Computed values

Task: estimate the r²SCAN result for Li4C2PN3 [Amm2, no. 38].
Answer: computed direct band gap 2.433 eV

Q: What does r²SCAN+rVV10 give for α-V2O5?
A: The computed direct band gap is 2.367 eV.
Experimentally, it has a smallest direct gap of 2.3 eV (powder, diffuse reflectance).

Q: What does HSE06@PBE give for ordered Mg0.5Zn0.5O (010) [Pmmn, no. 59] (t_film = 4.2 Å)?
A: The computed direct band gap is 3.992 eV.
In the lab, Mg0.5Zn0.5O (alloy, P63mc) shows a band gap of 4.5 eV (film).

Q: What does HSE03 give for InGaAlP3 (11-20) [P3m1, no. 156] (t_film = 7.9 Å)?
A: The computed direct band gap is 2.105 eV.